monoclinic HfGe$_2$Si$_3$N$_8$ (C2, #5) ((001) plane strained biaxially by -1%) was studied in rSCAN (remark: doubtful), where its hole mass (harmonic mean over directions) equals 1.515 m_e.
epsilon-indium monoselenide ((0001) plane strained biaxially by -1%) was studied in PBE+D3(BJ), where its strain normal to the (0001) plane equals 0.745 %.
RbHClF (Ima2) (on the lattice of CsHClF) was studied in hybrid DFT (HSE06), where its calculated band gap equals 6.21 eV.
Within SCAN, rhombohedral Hf$_4$NbN$_5$ (hafnium niobium nitride) (R-3m, #166) is found to have a density of states within about 0.2 eV of the Fermi level of 0.293 states/eV per atom.
Within DFT (PBEsol), Al2PSb (R3m) (-1.5% biaxial strain in the (10-10) plane, other dimensions held) is found to have a mean distance to the nearest neighbour of 2.424 Å, a shortest distance from Sb to its first shell of neighbours of 2.567 Å and a longest distance from Sb to its first shell of neighbours of 2.624 Å.
rhombohedral CuAlCr$_2$Se$_6$ (copper aluminum chromium selenide) (R3, #146) was studied in MACE-MPA-0 (machine-learned potential), where its volume equals 20.4 Å³ per atom.
Within PBE+D3(BJ), SnReS4 (P-6m2) is found to have a bulk modulus of 53 GPa.
cubic HgZn$_2$Sn intermetallic (F-43m, #216) (under 3 GPa pressure) was studied in DFT (PBEsol), where its volume equals 19.4 Å³ per atom.
tetragonal AgIn intermetallic (P4/mmm, #123) was studied in SevenNet-0 (machine-learned potential) (remark: doubtful: it relaxed to a cell whose proportions differ from the given one's by over 8%), where its formation energy equals 0.00 eV per atom.
Within DFT-LDA, orthorhombic ordered Sn$_{0.5}$Ge$_{0.25}$Si$_{0.25}$ (Pmm2, #25) ((001) plane strained biaxially by -1%) is found to have an energy relative to the unstrained cell of 1.662 meV/atom and a mean in-plane stress, positive in tension of -0.994 GPa.
Within EAM (force field), hcp Mg (P63/mmc) (+1.5% uniaxial strain along [11-20]) is found to have a volume of 22.9 Å³ per atom. In the lab, unstrained Mg (P63/mmc) shows a volume of 23.24 Å³/atom (diffraction).
Within DFT (PBEsol), tetragonal Pb$_4$SnTe$_5$ (lead tin telluride) (I4/mmm, #139) is found to have a hole mass (harmonic mean over directions) of 0.103 m_e, a shear modulus (Hill average) of 27.15 GPa, a Young's modulus (Hill average) of 67.20 GPa, an elastic constant C11 of 77.50 GPa and an elastic constant C12 of 46.97 GPa.